Computed values

Measurements on Sb2SeTe2 (R-3m) find a highest zone-centre phonon of 168 cm⁻¹ (rhombohedral tetradymite-type, 300 K, polarised micro-Raman).
Task: estimate the rVV10 result for tetradymite-type Sb2SeTe2 (space group No. 166) (remark: without LO-TO splitting).
Answer: highest phonon wavenumber at q = 0 (without LO–TO splitting) 168 cm-1

Task: estimate the HSE06 result for LaPdSi (space group P-6m2) (+2.4% uniaxial strain along [1-100], other dimensions held) (remark: without LO-TO splitting).
Answer: highest phonon wavenumber at q = 0 (without LO–TO splitting) 279 cm-1

Q: What does PBEsol give for Al2 Ga2 In1 P5 (space group No. 44) (remark: without LO-TO splitting)?
A: The highest phonon wavenumber at q = 0 (without LO–TO splitting) is 446 cm-1.

Task: estimate the r²SCAN result for ZnTiF6 (space group Fm-3m) (remark: without LO-TO splitting).
Answer: highest phonon wavenumber at q = 0 (without LO–TO splitting) 682 cm-1